r2SCAN+rVV10 predicts that CsRbGeF4 (Pnma) has a ΔH_f of -2.73 eV per atom.
r2SCAN+rVV10 predicts that c-In2O3 has a crystallographic density D_x of 7.10 g/cc, a ΔE vs. competing phases of -530 meV per atom and an E_coh of 4.68 eV per atom. Measurements on it find a density of 7.179 g/cm³ (D5_3) and a cohesive energy of 2152 kJ/mol (cubic, atomization energy at 0 K).
the Bethe-Salpeter equation (on r2SCAN's bands) predicts that B1 NaH has a BSE binding energy of the lowest singlet exciton of 1.367 eV, an energy separation from S_1 to the first bright excitonic state of 0.000 meV, a total oscillator strength of the first bright excitonic transition of 40.87 per nm³, an oscillator strength f of the lowest-energy bright exciton, maximized over light polarization of 40.9 per nm³ and a singlet–triplet energy gap ΔE_ST of 544.2 meV.
r2SCAN predicts that Hg3Te2Br2 (I2_13) has an E_g^dir (r2SCAN starting bands) of 2.06 eV. In experiments on it, the band gap is 2.7 eV (cubic).
r2SCAN+rVV10 gives Na2LiRhH6 (P-3m1) a ΔH_f of -0.43 eV per atom.
HSE06 gives TiOCl2 (Immm) a calculated E_g (direct) of 3.03 eV.
r2SCAN+rVV10 gives Cs2AgIrF6 (Fm-3m) a calculated E_gap of 2.06 eV.
r2SCAN with independent particles and HSE06's gap, at 589 nm gives Sc2(CN2)3 (C2/m) (gap: HSE06, wavelength: 589, thickness: 500) a refractive index n at 589 nm (below the direct band gap) of 2.13 and an optical birefringence at λ = 589 nm (provided ħω is below the direct bandgap) of 0.882.
derived from perturbation theory for the dielectric response (r2SCAN) predicts that Cs2HfCl6 (Fm-3m) has a largest principal refractive index of 1.70 and a largest principal component of the Born dynamical charge on hafnium of 4.16 e.
r2SCAN gives BaPdC3 (P6/mmm) a ρ(300 K) of 12.8 micro-ohm cm.
r2SCAN with spin-orbit coupling gives Sb2SeI (P-3m1) an E_inv (r2SCAN, negative for inverted bands) of -0.30 eV.
PBE gives HP-LaPdSn a net spin moment of 0.00 μ_B/atom.
r2SCAN, of the electrons alone, at long wavelengths predicts that orthorhombic NaNH2 has a refractive index n of 1.551 and a birefringence δ of 0.126.
r2SCAN+D3 gives Ar3Hg (P6_3/mmc) an energy separation to the next band at the valence band maximum of 0.00 eV, a minimum splitting between the top two valence bands near the VBM of 0.00 eV and a limited density-of-states mass m_de for electrons of 1.93 m_e.
r2SCAN gives Ba2CuO2F (R-3m) a net spin moment of 0.00 μ_B/atom.
r2SCAN predicts that TbMgNi4H4 (Pmn21) has a volume per atom of 9.6 A^3/atom.
PBEsol, at 300 K with vibrations predicts that YIn2 (Imma) has a finite-temperature volume V at room temperature (DFT-PBEsol, vibrations included) of 25.14 A^3/atom.
HSE06 predicts that Na3(N3)2F (Immm) has a volume per atom of 13.5 A^3/atom.
r2SCAN predicts that alpha-SnO (P4/nmm) has a net spin moment of 0.00 μ_B/atom.
r2SCAN+rVV10 gives Sr2GaTaO6 (I4/m) a volume per atom of 12.2 A^3/atom. As measured, it has a volume of 12.27 Å³/atom (298 K, diffraction).
r2SCAN predicts that Cd2B2O5 (P-1) has an ε_inf of 3.23, a min. optical phonon freq. (Γ point) of 61 cm^-1 and a maximum phonon frequency ω_max at Γ (with NAC) of 1492 cm^-1.
r2SCAN predicts that LiBa2CuP2 (Pnma) has a ΔH_f of -0.98 eV per atom.
r2SCAN+U gives KNiIO6 (P312) a net spin moment of 0.00 μ_B/atom.
r2SCAN+rVV10 predicts that SrZrN2 (P4/nmm) has a ΔH_f of -1.62 eV per atom.